Computed values

With DFT (PBEsol), we obtain for titanium(II) sulfide (P6₃/mmc, #194) (+1.5% uniaxial strain along [11-20]) a unit cell dimension c of 6.394 angstrom, a calculated density of 4.612 g/cm³, a mean NN distance of 2.448 angstrom, a shortest center-to-vertex distance in the Ti coordination polyhedron of 2.448 angstrom, a longest Ti–X distance (X = first-shell neighbor) of 2.457 angstrom and a mean lateral strain ε_lat of -0.412 %. When unstrained TiS (NiAs type, P63/mmc) is measured, a = 3.28, c = 6.421 Å. When unstrained TiS (P63/mmc) is measured, the density is 4.46 g/cm³. With PBE+D3(BJ), we obtain for SnZnO₂ (P4mm, #99) (remark: doubtful) a unit cell dimension c of 4.436 angstrom. Calculations on matlockite-type BaFCl (P4/nmm, #129) (at 3 GPa) with r2SCAN meta-GGA (remark: doubtful) yield a unit cell dimension c of 7.101 angstrom. Experimentally, BaFCl (PbFCl type, P4/nmm) at ambient pressure has c = 7.226 Å. With PBE+D3(BJ), we obtain for AlBP₂ (P6̄m2, #187) (remark: doubtful) a unit cell dimension c of 6.782 angstrom. Calculations on hexagonal Pd2Ge (P-62m) (+4.5% biaxial strain in the (10-10) plane) with DFT (PBEsol) yield a unit cell dimension c of 3.597 angstrom, a calculated density of 10.38 g/cm³, a mean NN distance of 2.487 angstrom, a shortest center-to-vertex distance in the Ge coordination polyhedron of 2.430 angstrom, a longest Ge–X distance (X = first-shell neighbor) of 2.927 angstrom and an εzz (z normal to the (101̄0) plane) of -5.516 %. In the lab, unstrained Pd2Ge (Fe2P type, P-62m) shows a = 6.712, c = 3.408 Å and a density of 10.69 g/cm³ (X-ray density). With DFT (PBEsol), we obtain for Sn₂Zn₃Pt₃ (Pmm2, #25) (remark: doubtful) a unit cell dimension c of 5.779 angstrom. Calculations on tetragonal silicon(IV) sulfide (-4.5% uniaxial strain along [100]) with DFT (PBEsol) yield a unit cell dimension c of 8.937 angstrom, a calculated density of 2.422 g/cm³, a mean NN distance of 2.139 angstrom, a shortest center-to-vertex distance in the Si coordination polyhedron of 2.137 angstrom, a longest Si–X distance (X = first-shell neighbor) of 2.142 angstrom and a mean lateral strain ε_lat of 0.858 %. As measured, unstrained SiS2 (I-42d) has a = 5.42, c = 8.718 Å (X-ray diffraction). As measured, unstrained SiS2 (orthorhombic, Ibam) has a density of 2.04 g/cm³. With r²SCAN+rVV10, we obtain for Al₂B₂N₃Sb (P6̄m2, #187) (remark: doubtful: two programs disagree under rev-vdW-DF2) a unit cell dimension c of 9.507 angstrom. Calculations on Be₃B₂O₆ (P4₂/mnm, #136) (-1% uniaxial strain along [100]) with DFT (PBEsol) yield a unit cell dimension c of 8.087 angstrom, a calculated density of 3.171 g/cm³, a mean NN distance of 1.536 angstrom, a shortest center-to-vertex distance in the O coordination polyhedron of 1.456 angstrom, a longest O–X distance (X = first-shell neighbor) of 1.471 angstrom and a mean lateral strain ε_lat of 0.343 %. Calculations on diplatinum silicide (P6₃/mmc, #194) (at 10 GPa) with DFT (PBE) (remark: doubtful) yield a unit cell dimension c of 5.971 angstrom. With rev-vdW-DF2, we obtain for boron nitride (P6̄m2, #187) (+1% uniaxial strain along [11-20]) a unit cell dimension c of 6.478 angstrom, a calculated density of 2.313 g/cm³, a mean NN distance of 1.450 angstrom, a shortest center-to-vertex distance in the N coordination polyhedron of 1.450 angstrom, a longest N–X distance (X = first-shell neighbor) of 1.458 angstrom and a mean lateral strain ε_lat of -0.114 %. When unstrained BN (cubic, zincblende, F-43m) is measured, the density is 3.48 g/cm³ (theoretical density). When unstrained BN (α, hexagonal, P-6m2) is measured, a = 2.504, c = 6.661 Å. With r2SCAN meta-GGA, we obtain for Zr₂CSn MAX phase (P6₃/mmc, #194) (-0.8% uniaxial strain along [11-20]) a unit cell dimension c of 14.67 angstrom, a calculated density of 7.216 g/cm³, a mean NN distance of 2.507 angstrom, a shortest center-to-vertex distance in the Zr coordination polyhedron of 2.308 angstrom, a longest Zr–X distance (X = first-shell neighbor) of 2.319 angstrom and a mean lateral strain ε_lat of 0.199 %. Experiment gives unstrained Zr2CSn (211 MAX phase, P63/mmc) a = 3.358, c = 14.57 Å. Experiment gives unstrained Zr2CSn (P63/mmc) a density of 7.16 g/cm³. Calculations on W3MoO12 (P4) (-3% biaxial strain in the (001) plane) with DFT (PBE) (remark: doubtful) yield a unit cell dimension c of 8.303 angstrom, a shortest center-to-vertex distance in the W coordination polyhedron of 1.730 angstrom and an εzz (z normal to the (001) plane) of 2.221 %. Calculations on Ru₂SnPb₃O₉ (P4/mmm, #123) (+2% biaxial strain in the (100) plane) with DFT (PBEsol) yield a unit cell dimension c of 12.20 angstrom, a calculated density of 9.274 g/cm³, a mean NN distance of 2.144 angstrom, a shortest center-to-vertex distance in the Sn coordination polyhedron of 1.963 angstrom, a longest Sn–X distance (X = first-shell neighbor) of 2.134 angstrom and an εzz (z normal to the (100) plane) of -1.432 %. Calculations on TiHfN₂ (P6̄m2, #187) (-1% biaxial strain in the (10-10) plane) with DFT (PBEsol) yield a unit cell dimension c of 5.492 angstrom, a calculated density of 10.06 g/cm³, a mean NN distance of 2.176 angstrom, a shortest center-to-vertex distance in the N coordination polyhedron of 2.157 angstrom, a longest N–X distance (X = first-shell neighbor) of 2.234 angstrom and an εzz (z normal to the (101̄0) plane) of 0.527 %. With DFT-LDA, we obtain for NbTaN₂ (P6̄m2, #187) (+4.5% uniaxial strain along [11-20]) a unit cell dimension c of 5.667 angstrom, a calculated density of 11.65 g/cm³, a mean NN distance of 2.191 angstrom, a shortest center-to-vertex distance in the Nb coordination polyhedron of 2.199 angstrom, a longest Nb–X distance (X = first-shell neighbor) of 2.240 angstrom and a mean lateral strain ε_lat of -0.996 %. With DFT (PBE), we obtain for Pb2ZrHfO6 (I4mm) (remark: doubtful) a unit cell dimension c of 8.527 angstrom. Calculations on boron monoarsenide (P6̄m2, #187) with rev-vdW-DF2 (remark: doubtful) yield a unit cell dimension c of 7.454 angstrom. Calculations on Ni₂Co₃Si₁₀ (R3̄m, #166) (-3% uniaxial strain along [1-100]) with r2SCAN meta-GGA yield a unit cell dimension c of 46.69 angstrom, a calculated density of 5.097 g/cm³, a mean NN distance of 2.267 angstrom, a shortest center-to-vertex distance in the Co coordination polyhedron of 2.242 angstrom, a longest Co–X distance (X = first-shell neighbor) of 2.330 angstrom and a mean lateral strain ε_lat of 0.950 %. Calculations on CdZnTe2 (P-4m2) (-0.5% uniaxial strain along [100]) with DFT (PBEsol) yield a unit cell dimension c of 6.340 angstrom, a calculated density of 5.816 g/cm³, a mean NN distance of 2.682 angstrom, a shortest center-to-vertex distance in the Cd coordination polyhedron of 2.793 angstrom, a longest Cd–X distance (X = first-shell neighbor) of 2.794 angstrom and a mean lateral strain ε_lat of 0.156 %. Calculations on Ba2ZrSnO6 (P4/mmm) (-0.5% uniaxial strain along [100]) with r2SCAN meta-GGA yield a unit cell dimension c of 8.310 angstrom, a calculated density of 6.658 g/cm³, a mean NN distance of 2.242 angstrom, a shortest center-to-vertex distance in the Ba coordination polyhedron of 2.919 angstrom, a longest Ba–X distance (X = first-shell neighbor) of 2.971 angstrom and a mean lateral strain ε_lat of 0.112 %. With DFT (PBEsol), we obtain for Zn₃CaO₄ (R3m, #160) (-3.6% uniaxial strain along [11-20]) a unit cell dimension c of 33.31 angstrom, a calculated density of 4.973 g/cm³, a mean NN distance of 1.962 angstrom, a shortest center-to-vertex distance in the Ca coordination polyhedron of 2.134 angstrom, a longest Ca–X distance (X = first-shell neighbor) of 2.383 angstrom and a mean lateral strain ε_lat of 0.312 %. With DFT (PBEsol), we obtain for MnCo₂Fe₃ (P3̄m1, #164) (+1% biaxial strain in the (10-10) plane) a unit cell dimension c of 4.895 angstrom, a calculated density of 8.481 g/cm³, a mean NN distance of 2.416 angstrom, a shortest center-to-vertex distance in the Co coordination polyhedron of 2.416 angstrom, a longest Co–X distance (X = first-shell neighbor) of 2.454 angstrom and an εzz (z normal to the (101̄0) plane) of -0.760 %. With DFT (PBEsol), we obtain for NiCo₆Fe₂Si₃ (I4/mmm, #139) (+2% uniaxial strain along [100]) a unit cell dimension c of 16.16 angstrom, a calculated density of 7.934 g/cm³, a mean NN distance of 2.374 angstrom, a shortest center-to-vertex distance in the Co coordination polyhedron of 2.355 angstrom, a longest Co–X distance (X = first-shell neighbor) of 2.806 angstrom and a mean lateral strain ε_lat of -0.659 %. Calculations on PdNiGeSi (P4mm) (-0.8% biaxial strain in the (100) plane) with DFT (PBEsol) yield a unit cell dimension c of 4.890 angstrom, a calculated density of 8.227 g/cm³, a mean NN distance of 2.356 angstrom, a shortest center-to-vertex distance in the Ge coordination polyhedron of 2.353 angstrom, a longest Ge–X distance (X = first-shell neighbor) of 2.807 angstrom and an εzz (z normal to the (100) plane) of 1.427 %. With DFT (PBEsol), we obtain for Hf₂SrBaO₆ (P4/mmm, #123) (-1% biaxial strain in the (100) plane) a unit cell dimension c of 8.167 angstrom, a calculated density of 8.145 g/cm³, a mean NN distance of 2.210 angstrom, a shortest center-to-vertex distance in the Hf coordination polyhedron of 2.016 angstrom, a longest Hf–X distance (X = first-shell neighbor) of 2.072 angstrom and an εzz (z normal to the (100) plane) of 0.470 %. With DFT (PBEsol), we obtain for CuAu-ordered GaInSb₂ (+2.4% uniaxial strain along [100]) a unit cell dimension c of 6.250 angstrom, a calculated density of 5.572 g/cm³, a mean NN distance of 2.714 angstrom, a shortest center-to-vertex distance in the Sb coordination polyhedron of 2.677 angstrom, a longest Sb–X distance (X = first-shell neighbor) of 2.815 angstrom and a mean lateral strain ε_lat of -0.649 %. With DFT-LDA, we obtain for PdCo₂Fe₂ (I4mm, #107) (+0.75% biaxial strain in the (100) plane) a unit cell dimension c of 15.67 angstrom, a calculated density of 9.766 g/cm³, a mean NN distance of 2.418 angstrom, a shortest center-to-vertex distance in the Co coordination polyhedron of 2.342 angstrom, a longest Co–X distance (X = first-shell neighbor) of 2.787 angstrom and an εzz (z normal to the (100) plane) of -0.744 %. With DFT (PBEsol), we obtain for low cristobalite (silicon dioxide) (remark: doubtful) a unit cell dimension c of 6.976 angstrom. Experiment gives it a = 4.97, c = 6.93 Å (α-cristobalite, 298 K). Calculations on Cu₂MgSe₂ (P4̄m2, #115) (+0.5% uniaxial strain along [100]) with DFT (PBE) yield a unit cell dimension c of 5.343 angstrom, a calculated density of 5.065 g/cm³, a mean NN distance of 2.546 angstrom, a shortest center-to-vertex distance in the Se coordination polyhedron of 2.514 angstrom, a longest Se–X distance (X = first-shell neighbor) of 2.606 angstrom and a mean lateral strain ε_lat of -0.178 %. With PBE+D3(BJ), we obtain for SnCuO₂ (P4mm, #99) (remark: doubtful) a unit cell dimension c of 4.124 angstrom. Calculations on Pb3HfTi2O9 (P4mm) with DFT (PBE) (remark: doubtful) yield a unit cell dimension c of 13.99 angstrom.